Calculated properties

1. ordered AlP0.5Sb0.5 (P3m1), uniaxially strained by -1% along [11-20]: PBEsol calculated direct gap Eg,dir 0.231 eV
2. Mg2CdZn2O5 (R3m), R3m order with 30% unlike pairs: SevenNet-l3i5 (machine-learned potential) C44 26.75 GPa, ω_max(Γ) of the simulation cell 588.2 1/cm, energy measured from that of the R3m ordering with an unlike-pair fraction of 40% -0.783 meV per atom
3. Pd3Fe (C2/m): PET-OMat-S (machine-learned potential) Voigt–Reuss–Hill shear modulus 72.94 GPa, E_Hill 186.3 GPa, Poisson's ratio (Voigt–Reuss–Hill average) 0.277, longitudinal wave velocity of the polycrystalline aggregate 4.617 km s⁻¹, isotropic aggregate VS 2.564 km s⁻¹, ΘD (elastic) 352.5 K
4. HfTi2MoO8 (Cmmm): r2SCAN net magnetic moment μ 0.17 μB per atom
5. SnPtS2Se2 (Pm): PBE+D3(BJ) bulk elastic modulus 45 GPa
6. emplectite CuBiS2: PBE+D3(BJ) V/N 21.4 Å³ per atom; vs experiment: volume 21.85 Å³/atom (diffraction)
7. ScTi4TaGa8 (C2/m), -1% uniaxial strain along [001]: PBE a-axis lattice constant 8.485 angstrom, length of lattice vector b 6.564 angstrom, lattice constant c 8.421 angstrom, ρ 7.014 g/cm^3, ⟨dNN⟩ 2.638 angstrom, shortest Ti–neighbor distance in the first coordination shell 2.683 angstrom
8. cubic perovskite CsPbI3: AM05 bulk elastic modulus 16 GPa; vs experiment: CsPbI3 (orthorhombic Pnma): bulk modulus 27.7 GPa (298 K, synchrotron XRD)
9. Cd6S2SeTe3 (Cm): Stillinger-Weber (force field) V/N 29.6 Å³ per atom
10. Fe6GaSn (P-6m2): SevenNet-l3i5 (machine-learned potential) Voigt–Reuss–Hill shear modulus 43.69 GPa, E_Hill 117.9 GPa, C11 189.8 GPa, C12 112.7 GPa, C13 87.76 GPa, C33 216.2 GPa
11. CuSnO3 (Pca21): vdW-DF2 (remark: doubtful: it includes the strain energy of another functional's geometry) enthalpy of formation -1.09 eV atom⁻¹
12. MgZn2O3 (P3m1), biaxially strained by -2.4% in the (0001) plane: PET-MAD-S 1.6 (machine-learned potential) E_strained − E_unstrained 9.794 meV per atom, half-trace of the in-plane stress tensor (compression negative) -5.691 GPa